First-principles data

Calculations on NaZn4Sb3 (R-3m) with DFT-r2SCAN yield a volume of 24.6 Å³/atom. Experimentally, NaZn4Sb3 (P63/mmc) has a volume of 24.94 Å³/atom (295 K, diffraction).
With DFT-r2SCAN, we obtain for Rb5Pd2Cl9 (C2/m) a largest atomic moment of 0.94 μB, a magnetisation of 0.00 T and a lead of parallel spins over the best other order of -115 meV per magnetic atom.
With DFT-r2SCAN, we obtain for cesium hydride (CsH) (Cmme) a formation energy of -0.21 eV/atom. In experiments on CsH (cubic, Fm-3m), the formation enthalpy is -50 kJ/mol.
With DFT-r2SCAN, we obtain for Li₂Cu₃Al (P3̄m1) (element: H) a calculated band gap once filled with H of 0.00 eV.